Simulation summary

| crystal | symmetry | case | measured | functional | remark | calculated E_gap [eV] |
|---|---|---|---|---|---|---|
| Co2OS | P-6m2 | at 5 GPa | - | PW91 | - | 0.0 |
| CdS | P63mc | - | CdS (β, zincblende, F-43m): band gap 2.5 eV | r2SCAN | - | 1.6 |
| germanium(II) selenide | Pnma, No. 62 | on the lattice of SnSe | unstrained GeSe (orthorhombic, Pnma): band gap 1.16 eV | HSE06 | - | 1.6 |
| BaSnZr₂O₆ (barium tin zirconium oxide) | Amm2, No. 38 | - | - | HSE06@PBE | - | 4.5 |
| alpha-Ga2O3 | R-3c | -1.6% biaxial strain in the (0001) plane | unstrained Ga2O3 (α, corundum, R-3c): band gap 5.1 eV | HSE06@PBE | - | 4.7 |
| Na2Be2O3 | P21/c | +2.25% shear strain between [001] and [010] | - | HSE06@PBE | - | 6.2 |
| ordered ZnS₀.₅Se₀.₅ | Cm, No. 8 | - | - | revTPSS | - | 1.9 |
| ordered Ge₀.₅Sn₀.₅O | P4mm, No. 99 | on the lattice of CdSnO2 | - | vdW-DF-cx | doubtful: it relaxed to a cell whose proportions differ from the given one's by over 8% | 0.9 |
| SnNF | F4̄3m, No. 216 | - | - | GW (G0W0 from PBE) | - | 0.8 |
| ordered MgS₀.₅Se₀.₅ | Cm, No. 8 | - | - | HSE06@PBE | - | 3.8 |
| Ba2YTaO6 | Fm-3m | - | band gap 4.6 eV (powder, diffuse reflectance) | WC | - | 3.5 |
| ordered In₀.₅Ga₀.₅N | P3m1, No. 156 | at 6 GPa | In0.5Ga0.5N (alloy, wurtzite, P63mc): band gap 1.75 eV (film, 295 K, optical absorption) | LDA | - | 0.6 |
| Na₃AgS₂ (sodium silver sulfide) | Ibam, No. 72 | - | - | HSE06@PBE | - | 3.3 |
| ordered PbZr₀.₅Hf₀.₅O₃ | P4/mmm, No. 123 | - | - | GW (G0W0 from PBE) | - | 2.6 |
| AgLiCl₂ (silver lithium chloride) | R3̄m, No. 166 | - | - | PBEsol | - | 2.4 |
| 3C-SiC | F-43m | +1.5% biaxial strain in the (110) plane | unstrained SiC (cubic 3C zincblende, F-43m): band gap 2.4 eV | HSE06@PBE | - | 2.2 |